{"compound": "ordered Sc0.75Al0.25N", "space_group": "R-3m", "system": "-1.5% uniaxial strain along [11-20], other dimensions held", "method": "LAK", "hole effective mass (harmonic mean over directions) [m_e]": 0.431}
{"compound": "CdZnS2", "space_group": "P3m1", "system": "+4.5% biaxial strain in the (11-20) plane", "method": "DFT-PBEsol", "hole effective mass (harmonic mean over directions) [m_e]": 0.386, "strain energy [meV/atom]": 29.46, "mean in-plane normal stress in the tension-positive convention [GPa]": 4.897}
{"compound": "TiSiO4", "space_group": "Cmmm", "method": "DFT-PBE", "hole effective mass (harmonic mean over directions) [m_e]": 1.949}
{"compound": "ScTaO4", "space_group": "P-1", "method": "DFT-PBEsol", "remark": "doubtful", "hole effective mass (harmonic mean over directions) [m_e]": 5.029}
{"compound": "wurtzite AlP", "space_group": "P63mc", "system": "-3.6% biaxial strain in the (11-20) plane, other dimensions held", "method": "DFT-r2SCAN", "hole effective mass (harmonic mean over directions) [m_e]": 0.524, "strain energy [meV/atom]": 39.02, "mean in-plane normal stress in the tension-positive convention [GPa]": -8.985}
{"compound": "antifluorite Mg2Ge", "system": "at 1 GPa", "expt.": "Mg2Ge (CaF2 type, Fm-3m) at ambient pressure: melting point 1115 °C (congruent, thermal analysis); Mg2Ge (Fm-3m) at ambient pressure: hole mass 0.31 m_e (quoted in a review)", "method": "DFT-r2SCAN", "hole effective mass (harmonic mean over directions) [m_e]": 0.207, "melting point [K]": 1516}
{"compound": "ordered LiCl0.8Br0.2", "space_group": "I4/mmm", "method": "DFT-PBEsol", "hole effective mass (harmonic mean over directions) [m_e]": 0.954}
{"compound": "ordered AlP0.5As0.25Sb0.25", "space_group": "Pmm2", "system": "at 6 GPa", "method": "DFT-PBE", "hole effective mass (harmonic mean over directions) [m_e]": 0.356}
{"compound": "ordered In0.625Ga0.375Te", "space_group": "C2", "method": "DFT-r2SCAN", "hole effective mass (harmonic mean over directions) [m_e]": 0.280}
{"compound": "ordered PbZr0.5Ti0.5O3", "space_group": "Amm2", "system": "+1% uniaxial strain along [100]", "method": "DFT (LDA)", "hole effective mass (harmonic mean over directions) [m_e]": 0.526, "strain energy [meV/atom]": 0.705, "uniaxial stress σ (positive in tension) [GPa]": 1.804}
{"compound": "GaAl2BAs4", "space_group": "Cm", "method": "DFT (LDA)", "hole effective mass (harmonic mean over directions) [m_e]": 0.214}
{"compound": "ordered Hf0.5Zr0.5SiN2O", "space_group": "P1", "method": "LDA+U", "hole effective mass (harmonic mean over directions) [m_e]": 1.353}
{"compound": "Ga2AlN3", "space_group": "Cm", "system": "-3% biaxial strain in the (100) plane", "method": "DFT-PBE", "hole effective mass (harmonic mean over directions) [m_e]": 0.548, "strain energy [meV/atom]": 23.11, "mean in-plane normal stress in the tension-positive convention [GPa]": -11.06}
{"compound": "GeZnO2", "space_group": "P21/m", "method": "rVV10", "hole effective mass (harmonic mean over directions) [m_e]": 1.258}
{"compound": "SnSi5C6", "space_group": "C2", "system": "+1.6% biaxial strain in the (100) plane", "method": "DFT-r2SCAN", "hole effective mass (harmonic mean over directions) [m_e]": 0.476, "strain energy [meV/atom]": 8.934, "mean in-plane normal stress in the tension-positive convention [GPa]": 7.956}
{"compound": "Al3As2Sb", "space_group": "Imm2", "method": "DFT-PBEsol", "remark": "doubtful", "hole effective mass (harmonic mean over directions) [m_e]": 0.212}
{"compound": "Sc2O3", "space_group": "R3m", "system": "-1.2% uniaxial strain along [11-20]", "method": "DFT-PBEsol", "hole effective mass (harmonic mean over directions) [m_e]": 0.955, "strain energy [meV/atom]": 0.813, "uniaxial stress σ (positive in tension) [GPa]": -1.740}
{"compound": "Mg5ZnO6", "space_group": "Cmmm", "system": "at 5 GPa", "method": "DFT-r2SCAN", "hole effective mass (harmonic mean over directions) [m_e]": 0.827}
{"compound": "Pb3ZrTi2O9", "space_group": "P4mm", "method": "DFT-r2SCAN", "hole effective mass (harmonic mean over directions) [m_e]": 0.631}
{"compound": "anatase-type ZrO2", "space_group": "I41/amd", "method": "DFT-PBEsol", "remark": "doubtful", "hole effective mass (harmonic mean over directions) [m_e]": 1.179}
{"compound": "MoCrO6", "space_group": "Amm2", "method": "DFT-r2SCAN", "hole effective mass (harmonic mean over directions) [m_e]": 1.457}
{"compound": "rutile SnO2", "system": "-1.5% uniaxial strain along [001]", "method": "DFT-PBE", "hole effective mass (harmonic mean over directions) [m_e]": 1.464, "strain energy [meV/atom]": 2.713, "uniaxial stress σ (positive in tension) [GPa]": -4.543}
{"compound": "ordered Zr0.5Ti2.5N2O3", "space_group": "Cm", "method": "DFT-r2SCAN", "hole effective mass (harmonic mean over directions) [m_e]": 0.904}
{"compound": "HgInGaTe4", "space_group": "I-4", "system": "+0.75% biaxial strain in the (001) plane", "method": "DFT-r2SCAN", "hole effective mass (harmonic mean over directions) [m_e]": 0.218, "strain energy [meV/atom]": 0.356, "mean in-plane normal stress in the tension-positive convention [GPa]": 0.215}
{"compound": "Ga5Al3N8", "space_group": "Cm", "system": "+2% uniaxial strain along [001], other dimensions held", "method": "DFT-PBEsol", "hole effective mass (harmonic mean over directions) [m_e]": 0.548, "strain energy [meV/atom]": 4.338, "uniaxial stress σ (positive in tension) [GPa]": 6.415}
{"compound": "kalsilite (KAlSiO4)", "space_group": "P63", "method": "DFT-PBEsol", "hole effective mass (harmonic mean over directions) [m_e]": 2.017}
{"compound": "BaPbZr2O6", "space_group": "Amm2", "system": "+3% biaxial strain in the (001) plane", "method": "DFT-PBEsol", "remark": "doubtful", "hole effective mass (harmonic mean over directions) [m_e]": 1.422}
{"compound": "SiGe", "space_group": "R3m", "system": "+1% biaxial strain in the (11-20) plane, other dimensions held", "method": "DFT-PBEsol", "hole effective mass (harmonic mean over directions) [m_e]": 0.115, "strain energy [meV/atom]": 2.642, "mean in-plane normal stress in the tension-positive convention [GPa]": 1.944}
{"compound": "GeZr2O6", "space_group": "Immm", "system": "on the lattice of HfZr2O6", "method": "DFT (LDA)", "remark": "doubtful", "hole effective mass (harmonic mean over directions) [m_e]": 0.868}
{"compound": "HfSnSi2O8", "space_group": "Immm", "method": "DFT-PBEsol", "hole effective mass (harmonic mean over directions) [m_e]": 1.543}
{"compound": "AlIn5SbAs5", "space_group": "Pm", "method": "DFT-r2SCAN", "remark": "doubtful: the gap is so narrow that the bands may be inverted", "hole effective mass (harmonic mean over directions) [m_e]": 0.061}
{"compound": "InGaAlP3", "space_group": "P3m1", "method": "revPBE", "hole effective mass (harmonic mean over directions) [m_e]": 0.269}